{"formula": "rock-salt SrSe", "sg": "Fm-3m", "case": "at 2 GPa", "xc": "DFT (PBEsol)", "remark": "without LO-TO splitting", "highest optical phonon frequency at Γ [cm-1]": 149, "experiment": "SrSe (Fm-3m) at ambient pressure: zone-centre TO phonon 141 cm⁻¹"}
{"formula": "Al₂Ni", "sg": "No. 164", "xc": "DFT (PBE)", "remark": "doubtful", "average Fermi velocity [10⁵ m/s]": 5.700}
{"formula": "HfTaZr₂N₄", "sg": "No. 187", "xc": "DFT (r2SCAN)", "elastic stiffness coefficient c33 [GPa]": 563.2, "elastic stiffness coefficient c44 [GPa]": 131.1, "Poisson's ratio from the Hill-averaged bulk and shear moduli": 0.253, "isotropic aggregate VP [km/s]": 6.878, "transverse elastic wave velocity in the polycrystal [km/s]": 3.957, "Debye temperature from elastic constants [K]": 579.2}
{"formula": "AlTi₂N MAX phase", "case": "under biaxial strain of -3% in the (0001) plane, other dimensions fixed", "xc": "AM05", "electronic density of states near the Fermi level (within about 0.2 eV) [states/eV per atom]": 0.437, "elastic strain energy [meV/atom]": 32.25, "mean biaxial stress (tension positive) [GPa]": -14.14}
{"formula": "W₂TiTa", "sg": "No. 123", "xc": "DFT (PBEsol)", "ρ_calc [g cm⁻³]": 15.42, "average nearest-neighbor distance [Å]": 2.753, "unit-cell edge length a [Å]": 4.497, "c-axis length [Å]": 3.176, "average distance from the Ti site to its 8 nearest neighbors [Å]": 2.753}
{"formula": "LaB₂C₂", "sg": "No. 127", "xc": "DFT (PBEsol)", "cell volume per atom [Å³ per atom]": 11.3, "experiment": "volume 11.55 Å³/atom (diffraction)"}
{"formula": "2H-SiC", "case": "+3% (0001) biaxial strain", "xc": "GFN1-xTB (tight binding)", "calculated energy band gap [eV]": 2.89, "experiment": "unstrained SiC (2H, P63mc): band gap 3.3 eV"}
{"formula": "B1 LiCl", "xc": "DFT (PBEsol)", "cell volume per atom [Å³ per atom]": 16.2, "experiment": "volume 17.00 Å³/atom (diffraction)"}
{"formula": "HfTaC2", "sg": "P4/mmm", "case": "1 + 1 superlattice", "xc": "PW91", "electronic density of states near the Fermi level (within about 0.4 eV) [states/eV per atom]": 0.267, "direction-averaged ωp [eV]": 6.464, "basal-plane Drude plasma energy ħω_p [eV]": 6.310, "unscreened plasma frequency along c [eV]": 6.762, "direction-averaged resistivity scaling figure of merit (ρ0λ) [10⁻¹⁶ Ω m²]": 9.887, "in-plane ρ0 × λ (⊥ c) [10⁻¹⁶ Ω m²]": 10.36}
{"formula": "B32 GaLi", "case": "-1% (001) biaxial strain", "xc": "MACE-MPA-0 (machine-learned potential)", "remark": "without LO-TO splitting", "highest optical phonon frequency at Γ [cm-1]": 341}
{"formula": "ordered In₀.₅Ga₀.₅N", "sg": "No. 166", "case": "uniaxial ε_[0001] = +3%, ε⊥ = 0", "xc": "DFT (PBEsol)", "calculated Eg^dir [eV]": 0.419, "experiment": "In0.5Ga0.5N (alloy, wurtzite, P63mc): band gap 1.75 eV (film, 295 K, optical absorption)"}
{"formula": "rock-salt LiBr", "xc": "DFT (PBEsol)", "bulk elastic modulus [GPa]": 29, "experiment": "bulk modulus 23.8 GPa"}